Calculated properties

Q: What does PET-MAD-S 1.6 (machine-learned potential) give for the cesium rubidium barium iodide CsRbBa$_2$I$_6$ [#31]?
A: The volume is 48.8 Å³ per atom.

Task: estimate the PBEsol result for the lithium iron cobalt oxide Li$_2$FeCoO$_4$ [#12].
Answer: volume 7.9 Å³ per atom

Q: What does PET-OMAD-S (machine-learned potential) give for TaRu$_3$ intermetallic [#221]?
A: The volume is 14.3 Å³ per atom.

Q: What does PBE give for NbLi intermetallic [#221]?
A: The volume is 15.4 Å³ per atom.

Task: estimate the PBE result for Cu$_4$ZnHgSi$_2$Se$_8$ [#5].
Answer: volume 22.7 Å³ per atom

Task: estimate the PET-MAD-S 1.6 (machine-learned potential) result for the magnesium zinc oxide MgZn$_3$O$_4$ [#156].
Answer: volume 11.8 Å³ per atom

Task: estimate the r2SCAN result for the tungsten hafnium tin sulfide W$_2$HfSnS$_8$ [#12].
Answer: volume 21.7 Å³ per atom

Q: What does AM05 give for In5GaAl2P6Sb2 [Pm]?
A: The volume is 26.0 Å³ per atom.

Q: What does PET-OMat-S (machine-learned potential) give for Zr2AlN3 [I4/mmm]?
A: The volume is 11.2 Å³ per atom.

Task: estimate the MACE-MPA-0 (machine-learned potential) result for La6YLuO12 [R-3].
Answer: volume 17.6 Å³ per atom

Task: estimate the PBE result for MgCdGe2P4 [I-4].
Answer: volume 22.8 Å³ per atom

Q: What does MACE-MPA-0 (machine-learned potential) give for the cesium lithium vanadium sulfide Cs$_2$LiVS$_4$ [#70]?
A: The volume is 33.0 Å³ per atom.
In the lab, Cs2LiVS4 (Fddd) shows a volume of 29.98 Å³/atom (diffraction).

Q: What does MACE-MPA-0 (machine-learned potential) give for cesium peroxide [#71]?
A: The volume is 28.4 Å³ per atom.
Experiment gives CsO (Immm) a volume of 26.11 Å³/atom (diffraction).

Q: What does MACE-MPA-0 (machine-learned potential) give for Sn4SiGe3O16 [Immm]?
A: The volume is 10.9 Å³ per atom.

Q: What does MACE-MPA-0 (machine-learned potential) give for the hafnium tungsten telluride HfWTe$_8$ [#89]?
A: The volume is 30.1 Å³ per atom.

Q: What does MACE-MPA-0 (machine-learned potential) give for Ti$_2$CN [#164]?
A: The volume is 9.8 Å³ per atom.

Q: What does MACE-MPA-0 (machine-learned potential) give for Ag$_4$Al intermetallic [#166]?
A: The volume is 17.5 Å³ per atom.

Task: estimate the r2SCAN result for BeZn$_2$S$_2$Se [#156].
Answer: volume 18.9 Å³ per atom

Task: estimate the r2SCAN+rVV10 result for the scandium indium nitride ScInN$_2$ [#59].
Answer: volume 12.0 Å³ per atom

Task: estimate the SevenNet-0 (machine-learned potential) result for Ni$_{12}$AlGeSi$_2$ [#139].
Answer: volume 11.0 Å³ per atom

Q: What does SevenNet-0 (machine-learned potential) give for alpha-molybdenum disilicide?
A: The volume is 13.6 Å³ per atom.
Measurements on it find a volume of 13.42 Å³/atom (diffraction).

Task: estimate the r2SCAN result for Hf$_3$W$_3$C$_2$N$_4$ [#150].
Answer: volume 11.1 Å³ per atom

Q: What does PBE give for the tantalum niobium phosphide TaNbP$_2$ [#44]?
A: The volume is 15.9 Å³ per atom.

Task: estimate the MS2 result for Na2NiF6 [Fm-3m].
Answer: volume 11.7 Å³ per atom